Simulation summary

Q: What does HSE06 give for h-magnesium monoxide (P6<sub>3</sub>/mmc) (+0.75% biaxial strain in the (11-20) plane)?
A: The cell volume per atom is 11 Å³ per atom.
When unstrained MgO (Fm-3m) is measured, the volume is 9.33 Å³/atom (diffraction).

Q: What does WC give for TaRu<sub>5</sub>Al<sub>4</sub> (P4/mmm)?
A: The density of states within about 0.2 eV of the Fermi energy is 0.589 states/eV per atom.

Q: What does SevenNet-0 (machine-learned potential) give for ZnTiF<sub>6</sub> (zinc fluorotitanate) (Fm-3m)?
A: The cell volume per atom is 15 Å³ per atom.

Task: estimate the r²SCAN result for Sr<sub>2</sub>CuO<sub>3</sub> (distrontium copper trioxide) (Immm).
Answer: bulk modulus B<sub>0</sub> 108 GPa

Task: estimate the HSE06 result for ZnLa<sub>2</sub>N<sub>2</sub> (I4/mmm) (on the lattice of MgLa2N2).
Answer: calculated band gap 0.0 eV

Task: estimate the HSE06 result for BeZnPbTe<sub>3</sub> (Cc) (on the lattice of BeZnCdTe3).
Answer: average nearest-neighbor distance 2.521 Å and avg. NN distance at the Pb site (4 neighbors) 3.064 Å

Task: estimate the r²SCAN result for CaPb<sub>2</sub>SnTe<sub>4</sub> (P4/mmm).
Answer: effective mass of electrons 0.17 m_0

Q: What does r²SCAN give for Ag<sub>2</sub>ZnPbTe<sub>4</sub> (I-42m) (at 4 GPa)?
A: The volume strain ε<sub>V</sub> is -7.604 %.

Q: What does PBEsol give for In<sub>3</sub>Ga<sub>3</sub>AlSb<sub>7</sub> (R3m)?
A: The cell volume per atom is 31 Å³ per atom.

Q: What does MACE-MPA-0 (machine-learned potential) give for ZrTi<sub>3</sub>N<sub>2</sub> (Imma)?
A: The wavenumber of the lowest-lying optical phonon at the Brillouin zone centre (negative if imaginary) is 66.16 cm-1.

Q: What does PBEsol give for Sr<sub>2</sub>PdPtBi<sub>2</sub> (Pc)?
A: The calculated band gap is 0.0 eV.

Q: What does SevenNet-l3i5 (machine-learned potential) give for Sn7C (Pmm2) (+1.5% uniaxial strain along [001], other dimensions held)?
A: The wavenumber of the lowest-lying optical phonon at the Brillouin zone centre (negative if imaginary) is 30.38 cm-1.

Task: estimate the DD-RSH-CAM result for MgCd5S6 (Cm) (-2.4% biaxial strain in the (010) plane).
Answer: calculated E<sub>g</sub> (direct) 3.008 eV

Task: estimate the MACE-MPA-0 (machine-learned potential) result for ZrCu<sub>2</sub>Sn<sub>2</sub> (I4/mmm) (remark: without LO-TO splitting).
Answer: top zone-centre optical mode 208 cm-1

Task: estimate the HSE06 result for LiLaCoAl<sub>2</sub> (P4/mmm) (remark: doubtful: it includes the strain energy of another functional's geometry).
Answer: formation enthalpy -0.2 eV per atom

Task: estimate the HSE06 result for CdGa<sub>2</sub>S<sub>3</sub>Se (P1).
Answer: wavenumber of the lowest-lying optical phonon at the Brillouin zone centre (negative if imaginary) 74.79 cm-1

Task: estimate the HSE06 result for Ti<sub>2</sub>RhZn (Fm-3m) (remark: without LO-TO splitting).
Answer: top zone-centre optical mode 235 cm-1

Task: estimate the r²SCAN result for MgCdZn2S4 (Cm) (+2.4% biaxial strain in the (001) plane).
Answer: cell volume per atom 22 Å³ per atom

Task: estimate the r²SCAN+D3(BJ)+SOC result for ZrS2 (R-3m).
Answer: cell volume per atom 23 Å³ per atom

Q: What does PBEsol give for AuAl<sub>2</sub>S<sub>3</sub>I (Cm)?
A: The cell volume per atom is 23 Å³ per atom.

Q: What does r²SCAN give for Sr2CrNbO6 (C2/m) (+2% uniaxial strain along [010]) (remark: not the ground state)?
A: The maximum spin magnetic moment on a single atom is 2.484 μB, the energy relative to the unstrained structure is 3.937 meV per atom and the uniaxial stress (+ tensile, − compressive) is 5.143 GPa.

Task: estimate the SevenNet-0 (machine-learned potential) result for Li2NbSbO6 (R-3).
Answer: wavenumber of the lowest-lying optical phonon at the Brillouin zone centre (negative if imaginary) 129.6 cm-1

Task: estimate the PBEsol result for HgZn<sub>4</sub>Te<sub>5</sub> (I-4) (remark: doubtful).
Answer: ε(0) 13

Q: What does HSE12s give for CdY<sub>2</sub>Ag (Fm-3m)?
A: The density of states within about 0.2 eV of the Fermi energy is 0.661 states/eV per atom and the average Fermi velocity is 5.263 10⁵ m/s.